At the r²SCAN level, Mg4ZnSe5 (space group R3m) shows an electron band mass of 0.20 m0.

According to mBEEF, TiSnPtSe6 (space group Cm) (remark: doubtful) has a hole conductivity effective mass (directional harmonic mean) of 0.538 m0.

At the SevenNet-l3i5 (machine-learned potential) level, YCuO3 (space group R-3c) shows a cell volume per atom of 11 Å3/atom.

At the r²SCAN level, Y₃Co₂Pb₃ (space group C2/m) shows a near-Fermi-level density of states (DOS, window half-width ≈ 0.2 eV) of 0.639 states/eV per atom.

According to PBEsol, CaCu₂Al (space group R3̄m) has a near-Fermi-level density of states (DOS, window half-width ≈ 0.2 eV) of 0.444 states/eV per atom, a mean magnitude of the group velocity on the Fermi surface of 7.339 10⁵ m/s, a modulus of rigidity (Hill average) of 34.58 GPa, a VRH-averaged elastic modulus E of 87.24 GPa, a C11 of 164.4 GPa and a C12 of 53.02 GPa.

At the r2SCANh level, NaLi₂Ba₃SbBi₂ (space group Cm) (remark: doubtful: it includes the strain energy of another functional's geometry) shows a relative energy E_rel (reference: Amm2 ordering) of 2.696 meV/atom.

According to SCAN+rVV10, cubic antiperovskite Ba₃SnO (-3% isotropic strain within the (001) plane) has a cell volume per atom of 31 Å3/atom. Measurements on unstrained Ba3SnO (Pm-3m) find a volume of 32.34 Å³/atom (diffraction).

At the r²SCAN level, Sc₂NiGa (space group P4/mmm) (remark: doubtful: differences from other cells or methods may come from unequal k-meshes, smearings or other settings) shows an incompressibility of 99 GPa.

According to r²SCAN, W₃Ru₃AgAl (space group Pmm2) has a near-Fermi-level density of states (DOS, window half-width ≈ 0.2 eV) of 0.891 states/eV per atom.

At the MACE-MPA-0 (machine-learned potential) level, NbVF₆ (space group I4/mmm) (+2% isotropic strain within the (110) plane) shows a cell volume per atom of 18 Å3/atom.

At the PET-OMat-S (machine-learned potential) level, CrGa₂ (space group P6/mmm) shows a formation energy from the elements of 0.2 eV per atom.

According to PBEsol, Zr₃SiO₈ (space group I4̄2m) has a cell volume per atom of 11 Å3/atom.

According to GFN1-xTB (tight binding), SnSi8C (space group R3m) has a cell volume per atom of 21 Å3/atom.

At the r²SCAN level, NiAl₄ (space group I4/m) (-1.2% isotropic strain within the (001) plane) shows a near-Fermi-level density of states (DOS, window half-width ≈ 0.2 eV) of 0.396 states/eV per atom, an energy relative to the unstrained structure of 2.712 meV/atom and a mean in-plane normal stress in the tension-positive convention of -2.710 GPa.

At the r2SCAN+D3(BJ) level, ordered In₀.₆₂₅Ga₀.₃₇₅Se (space group P3m1) shows a theoretical minimum direct band gap of 0.884 eV.

According to r²SCAN, KNbO₃ (space group Pm3̄m) (remark: doubtful) has a hole conductivity effective mass (directional harmonic mean) of 1.474 m0.

According to AM05, VCoGe (space group P4/nmm) has a near-Fermi-level density of states (DOS, window half-width ≈ 0.2 eV) of 0.424 states/eV per atom.

At the HSE06 level, Ta₄Pt₅Pd (space group P4/mmm) (+1.5% uniaxial deformation along [100]) (remark: doubtful) shows an energy relative to the unstrained structure of 4.314 meV/atom.

According to r²SCAN, CdHg4Se3STe (space group C2221) has a theoretical E_gap of 0.0 eV.

According to r²SCAN, ordered Sr₂.₅Ca₀.₅Cd₂ (space group P4/mmm) (-2% isotropic strain within the (001) plane) has a unit-cell edge length a of 3.972 Å, a c lattice constant of 22.37 Å, a crystallographic density Dx of 4.366 g/cm3, a mean nearest-neighbour (NN) spacing of 3.505 Å, a shortest Ca–X distance (X in the first shell) of 3.972 Å and a longest Ca bond length in the first coordination shell of 4.158 Å.

At the PBEsol level, Li₇TaO₆ (space group R3) ((101̄0) biaxial strain, ε∥ = +1%, ε⊥ = 0) shows a hole conductivity effective mass (directional harmonic mean) of 1.161 m0, an energy relative to the unstrained structure of 0.947 meV/atom and a mean in-plane normal stress in the tension-positive convention of 2.298 GPa.

At the PBEsol level, LaCdPS (space group R3̄m) (shear strain of +1.8% between the [0001] and [11̄00] directions) shows an electron band mass of 0.18 m0.

According to GFN1-xTB (tight binding), Ge₃Si₂C (space group P3m1) (-3% uniaxial deformation along [0001]) has a cell volume per atom of 19 Å3/atom.

According to HSE06, Fe₆InGe (space group P4/mmm) (shear strain of +1.5% between the [110] and [001] directions) (remark: doubtful: it relaxed to a cell whose proportions differ from the given one's by over 8%) has a magnetization M of 2.2 μB/atom.